Task: estimate the r²SCAN, of the electrons alone, at long wavelengths result for calcium lead oxide (CaPbO3) [Pnma].
Answer: real part of the refractive index 2.328 and birefringence magnitude 0.045

Task: estimate the HSE06+D3, of the electrons alone, at long wavelengths result for Ta3O7F [Cmm2].
Answer: real part of the refractive index 2.145 and birefringence magnitude 0.331

Q: What does r²SCAN, of the electrons alone, at long wavelengths give for LiIO3 [P6_3]?
A: The real part of the refractive index is 1.853 and the birefringence magnitude is 0.130.
Experiment gives LiIO3 (P63) a refractive index of 1.86 (single crystal) and a size of the birefringence of 0.1406 (α, single crystal, at 1060 nm).

Task: estimate the r²SCAN, of the electrons alone, at long wavelengths result for sodium zinc fluoride (NaZnF3) [R3c].
Answer: real part of the refractive index 1.470 and birefringence magnitude 0.000
Experimentally, NaZnF3 (Pnma) has a refractive index of 1.44 (powder, at 589 nm, grain immersion in white light).

Q: What does r²SCAN, of the electrons alone, at long wavelengths give for KAl(SO4)2 [P-3]?
A: The real part of the refractive index is 1.537 and the birefringence magnitude is 0.008.
Measurements on KAl(SO4)2 (P321) find a refractive index of 1.545 (at 589 nm, only one index listed).

Task: estimate the r²SCAN, of the electrons alone, at long wavelengths result for rubidium strontium tungsten oxide (Rb2Sr2W3O12) [C2].
Answer: real part of the refractive index 1.646 and birefringence magnitude 0.047

Q: What does r²SCAN, of the electrons alone give for lithium indium oxide (LiInO2) [I4_1/amd]?
A: The real part of the refractive index is 1.991 and the birefringence magnitude is 0.003.

Task: estimate the r²SCAN, of the electrons alone result for ScOI [P2_1/c].
Answer: real part of the refractive index 2.101 and birefringence magnitude 0.259

Q: What does PBEsol, of the electrons alone, at long wavelengths give for K2Nb2Si3O12 [P2_13]?
A: The real part of the refractive index is 1.913 and the birefringence magnitude is 0.000.

Q: What does r²SCAN, of the electrons alone, at long wavelengths give for CdAs2O6 [P-31m]?
A: The real part of the refractive index is 1.941 and the birefringence magnitude is 0.140.

Task: estimate the r²SCAN, of the electrons alone, at long wavelengths result for magnesium beryllium fluoride (MgBe2F6) [P1].
Answer: real part of the refractive index 1.328 and birefringence magnitude 0.009

Q: What does r²SCAN, of the electrons alone, at long wavelengths give for copper aluminum telluride (CuAlTe2) [I-42d]?
A: The real part of the refractive index is 2.930 and the birefringence magnitude is 0.005.
When it is measured, the refractive index is 3.3 (chalcopyrite).

Q: What does HSE06, of the electrons alone, at long wavelengths give for CaTa2O6 [P-31m]?
A: The real part of the refractive index is 1.924 and the birefringence magnitude is 0.295.

Q: What does r²SCAN, of the electrons alone, at long wavelengths give for potassium hafnium fluoride (K2HfF6) [P-3m1]?
A: The real part of the refractive index is 1.446 and the birefringence magnitude is 0.012.
Experimentally, K2HfF6 (C2/c) has a refractive index of 1.461 (at 589 nm, middle principal value).

Task: estimate the r²SCAN, of the electrons alone, at long wavelengths result for NaLiTa2N4 [R-3m].
Answer: real part of the refractive index 2.845 and birefringence magnitude 1.085

Task: estimate the r²SCAN, of the electrons alone, at long wavelengths result for Na2PdF6 [P321].
Answer: real part of the refractive index 1.504 and birefringence magnitude 0.033